DFT results

compound; symmetry; case; method; remark; result; observed
amorphous In-Ga oxide (In:Ga = 1:2); -; O atom (bonded to 2 In and 2 Ga at 1.89 to 2.34 Å), defect-free, quenched sample 8; r2SCAN with semicore states; "such values missed their lab check; a learned potential made the glass"; C_Q(¹⁷O) -2.99 MHz; -
amorphous Zr2Al2O7; -; reaction Zr-O + H2 → Zr-H + H-O of one molecule with one Zr-O bond, at one 2 Å bond picked for a low product, with the attacked Zr bonded to 6 O, and the leaving O to 3 Zr at angles of 103° and 126° to the bond; transition-state theory on r2SCAN+rVV10; "not checked against measurements; a learned potential made the glass; other bonds change too; the search is unsure in glasses with a metal; the attacked bond doesn't fully break; no tunnelling or back reaction"; "decadic logarithm of the rate in s⁻¹, normalised per bond, with the dissolved molecules in equilibrium with 1 bar of gas at 400 °C -3.0; decadic logarithm of the rate in s⁻¹, normalised per bond, with the dissolved molecules in equilibrium with 1 bar of gas at 900 °C 1.0"; -
amorphous In-Ga-Zn oxide (In:Ga:Zn = 1:4:1); -; O atom (bonded to 2 In, 1 Ga and 1 Zn at 2.04 to 2.33 Å), defect-free, quenched sample 7; r2SCAN with semicore states; "such values missed their lab check; a learned potential made the glass"; C_Q(¹⁷O) 3.19 MHz; -
reaction W(C6H6)2(g) + 12/17 (CH3)3CNH2(g) → W(s) + 42/17 chd(g) + 6/17 N2(g); -; chd: 1,3-cyclohexadiene; optB88-vdW//rev-vdW-DF2; this method missed its lab check, putting depositions too far uphill; "ΔEel for the reaction -0.39 eV; free energy change of the reaction at 200 °C, 1 bar of each gas -1.35 eV; free energy change of the reaction at 300 °C, 1 bar of each gas -1.54 eV; free energy change of the reaction at 400 °C, 1 bar of each gas -1.73 eV"; -
H interstitial near SiO₂ on both polar faces of Al₀.₂₅Ga₀.₇₅N; -; 3.4 Å into the Al0.25Ga0.75N from interface 1, the metal face, (0001), of Al0.25Ga0.75N against SiO2, bonded to 1 N at charge +1, bonded to 2 Al + 1 Ga at charge -1; DFT (r2SCAN); "one site in one model; the H stays a proton, with its electrons on the stack's own atoms; its depth differs with its charge; the same calculation in HSE06 missed its lab check"; effective electron correlation energy, U_eff, of the defect in charge state 0 -1.25 eV; -
low-quartz SiO₂(0001) with 2.8 HF per nm² in addition to 9.7 geminal silanols per nm²; -; one impact of a neutral 50 eV Ar atom, incident along the normal, on a line that passes 1.49 Å from H 2.4 Å above the top and 1.65 Å from O 1.6 Å above the top, slab at 0 K, depths below the host's highest atom, negative above it; r2SCAN molecular dynamics; "the total energy wasn't well conserved; one trajectory, not a mean"; "instantaneous slab kinetic energy (t = 0.8 fs) 0.00 eV; instantaneous slab kinetic energy (t = 5 fs) 0.00 eV; instantaneous slab kinetic energy (t = 9.2 fs) 0.00 eV; instantaneous slab kinetic energy (t = 13.4 fs) 0.14 eV; instantaneous slab kinetic energy (t = 17.6 fs) 1.19 eV; instantaneous slab kinetic energy (t = 22 fs) 3.80 eV"; -
cubic PtAl₂; #225; -; RPBE on r2SCAN geometries; -; ΔEf -0.88 eV per atom; formation enthalpy -252 kJ/mol, or -0.8706 eV/atom (quoted from the de Boer and Pretorius compilations)
zinc-blende BN; -; interstitial H neighboring a C-for-B substitution, charge 0, C3v symmetry, local vibrational mode: the 2nd highest of 2, a bend or wag of H across its bonds to C and N, 2-fold degenerate; HSE06 at r2SCAN's lattice; -; harmonic wavenumber 1593 1/cm; -
amorphous oxide with a metal composition of In:Ga:Zn = 1:3:6; -; "Ga atom (bonded to 5 O; to 4 O without the defect; 2.64 Å from the defect) at interstitial H (charge -1; as a hydroxyl; nearest metals Zn at 2.6 Å, Zn at 2.6 Å, Zn at 2.6 Å, Ga at 2.6 Å and Zn at 2.8 Å)"; DFT (r2SCAN); "not checked against measurements; a learned potential made the glass; it may ionize in a larger cell; metals trap two of the electrons, and in HSE06 such forms are almost never as stable as charge +1; includes a lasting rearrangement of the glass; without the cell's charged background, about 0.2 eV higher per unit of positive charge; with the core hole its sign may differ"; "initial-state Ga 1s binding energy relative to the average for gallium in the defect-free film 0.03 eV; defect-induced initial-state shift in the Ga 1s binding energy of the same atom -0.12 eV"; -
gas-phase ligand-exchange reaction GaH(CH₃)₂ + AlH₃ → GaH₂(CH₃) + AlH₂(CH₃); -; -; PBE0-D3(BJ)//ωB97X-D3(BJ); not checked against measurements; ΔHTS (298 K, singlet, step 2 of 2, vs. separated reactants) -63.8 kJ/mol; -
β-Si₃N₄; -; vacant N site neighboring a Hf-for-Si substitution, charge +3, on the N site with 3 Si at 1.73 Å, atom: Hf with 6 N at 1.98 to 2.94 Å, part of the defect; DFT (r2SCAN); the vacancy's electrons may be shared out unevenly; ground-state Bader charge of Hf 2.31 e; -
added fluorine atom in amorphous Al₆₀Ti₄₀; -; in one cell, at the highest saddle of the easiest endless path, with nearby atoms Al 2.01, Al 2.04, Ti 2.06, Ti 2.26, Ti 2.30 Å away, without zero-point energy; RPBE on rescaled r2SCAN geometries; "not checked against measurements; the chain of hops may not join up in DFT; for H in metallic glasses such barriers are mostly above the measured ones; a learned potential made the glass"; "permeation activation energy EP per atom with respect to F₂ gas -1.51 eV; diffusion barrier 1.54 eV"; -
reaction ScCp2Cl(g) + 5/2 SiH3N(CH3)2(g) → ScSi(s) + 25/4 C2H4(g) + SiH3Cl(g) + 5/2 HCN(g) + 1/2 SiH4(g); -; -; ωB97M(2) with measured sublimation enthalpies and rev-vdW-DF2's formation energy of the solid; the same calculation in ωB97M-V missed its lab check; enthalpy of reaction at 298 K 7.43 eV; -
Ti diffusion along the coincidence interface of Ru(0001) with two sheets of graphene; -; 13:16 interface supercell, layers twisted by 13.9°, graphene lattice strained -1% and -1%; RPBE+D4; "the same calculation in r2SCAN missed its lab check; an idealized interface; its electronic state is unsure; its dispersion energy is unsure"; E_seg relative to the most stable bulk Ru site (negative = bound) -0.64 eV; -
amorphous oxide with a metal composition of In:Ga:Zn = 1:2:1; -; O atom (bonded to 1 In and 2 Ga at 1.85 to 2.11 Å), defect-free, melt-quenched sample 8; r2SCAN with semicore states; "such values missed their lab check; a learned potential made the glass"; C_Q(¹⁷O) 4.95 MHz; -
reactant complex of the gas-phase abstraction Ti(CH3CH(CH3)O)4 + OH → Ti(CH3CH(CH2)O)(CH3CH(CH3)O)3 + H2O; -; multiplicity: doublet; ωB97X-D3(BJ); -; "C-H internuclear distance for the bond broken in going from reactants to products 1.10 Å; C-H Mayer bond order (bond broken by the reaction) 0.96; O–H separation for the bond created by the reaction 3.75 Å; oxygen-hydrogen bond order from Mayer analysis for the bond that the reaction forms 0.00"; -
SiF adlayer on the Si/Ti-terminated Ti₅Si₃(0001) surface; -; supercell area of 1.44 nm²; rev-vdW-DF2; "not checked against measurements; the program warned about an electronic state"; "E_f/adsorbate (mean) at 0.7 per nm², gas references HF, SiH₄ and H₂ -1.83 eV; E_f/adsorbate (mean) at 4.2 per nm², gas references HF, SiH₄ and H₂ -1.99 eV; E_f/adsorbate (mean) at 5.6 per nm², gas references HF, SiH₄ and H₂ -1.89 eV; E_f/adsorbate (mean) at 6.3 per nm², gas references HF, SiH₄ and H₂ -1.85 eV; E_f/adsorbate (mean) at 8.3 per nm², gas references HF, SiH₄ and H₂ -1.63 eV"; -
wurtzite AlN; P63mc; As on Al's site, net spin 0 μB at charge 0 and 1 μB at charge -1; hybrid DFT (HSE06); "one charge is never the lowest (negative U); the carrier changes its orbital on the way; such barriers missed their lab check, and real ones can be far lower"; "Marcus barrier for electron capture in charge state 0 0.05 eV; Marcus barrier for hole capture in charge state -1 1.64 eV"; -
amorphous oxide of In and Zn in the atomic ratio 1:2; -; "Zn atom (neighbours O at 1.92, 1.93 and 1.95 Å; nearest metal In at 2.86 Å; 1.81 Å from the defect) at an O vacancy with one H 2.4 Å away (charge 0; as H on metal; the missing O was bonded to 2 In and 1 Zn; the metals nearest to the vacant site are In at 1.8 Å, Zn at 1.8 Å, In at 2.4 Å, In at 3.1 Å and Zn at 3.7 Å)"; HSE06 on r2SCAN geometries; "not checked against measurements; a learned potential made the glass; the isotropic part lacks core polarization; this form is never the stable one in HSE06"; "⁶⁷Zn Fermi contact coupling constant 102 MHz; smallest-magnitude ⁶⁷Zn A-tensor principal component 91.0 MHz; ⁶⁷Zn hyperfine coupling Ayy (intermediate-magnitude principal value) 94.0 MHz; largest-magnitude principal component of the zinc-67 hyperfine interaction 121 MHz"; -
gas-phase dissociative ionization of the Pt(CO)₂–tetrahydrofuran complex to Pt(CO)₂⁺, free neutral THF and 2 electrons; -; thf: tetrahydrofuran; PBE0-D3(BJ)//ωB97X-D3(BJ); not checked against measurements; minimum energy thermochemically required for the reaction at 0 K 9.32 eV; -
N dangling bond (backed by two Si and one Al) near the interface of Si₃N₄ on the polar faces of Al₀.₂₅Ga₀.₇₅N; -; 1.2 Å into the amorphous Si3N4 from interface 1, the metal face, (0001), of Al0.25Ga0.75N against Si3N4, total charge 0, reaction: N-H → bare N + H on a nearby anion; HSE06 + transition-state theory with a kT/h prefactor; "one path at one site in one model; not checked against measurements"; "log10 of the ZPE-corrected forward rate constant in s⁻¹ at 125 °C 4.9; log10 of the ZPE-corrected forward rate constant in s⁻¹ at 400 °C 8.4; log10(k_rev/s⁻¹) with zero-point energy correction at 125 °C 4.4; log10(k_rev/s⁻¹) with zero-point energy correction at 400 °C 8.1"; -
the aqueous cleavage of the Si-N bond of Si(NH2)3-NH2 (a cluster model of silicon nitride) by F⁻; -; 1 further explicit water, etchant at 1 mol/L, associative path; ωB97M-V/SMD//B3LYP-D4; "this method missed its lab check; with so few waters the barrier may be far off; ωB97M-V's Si-N barriers are far below those from measured etch rates"; "effective activation Gibbs energy at 25 °C (maximum rise above the lowest preceding minimum, reactants included) 54.5 kJ/mol; per-bond log10 TST rate (rate in s⁻¹) for 1 M etchant at T = 25 °C 3.2; log10 k_Eyring (second order, per bond, k in L mol⁻¹ s⁻¹, dilute limit, 25 °C) 3.2"; -
Ga3AlP4; P-43m; Sr on Al's site, an ordered alloy; hybrid DFT (HSE06); not checked against measurements; "E(1−/0) - E_VBM 0.66 eV; E_CBM - E(1−/0) 1.62 eV"; -
MgAl₂O₄ spinel; -; Ta-for-Mg substitution; r2SCAN with HSE06 band edges; an unsure finite-size correction; "zero-phonon line for hole capture in charge state +2 3.80 eV; Franck–Condon shift for hole capture at charge +2 1.31 eV; mean energy of the phonons coupled to hole capture by a centre of charge +2 92 meV; lower-bound Huang-Rhys factor for capture of a hole by the defect with charge +2 14.2; classical hole capture barrier from the configuration coordinate diagram (initial charge +2) 1.19 eV; free-to-bound emission linewidth at 300 K (hole capture in charge state +2) 0.84 eV"; -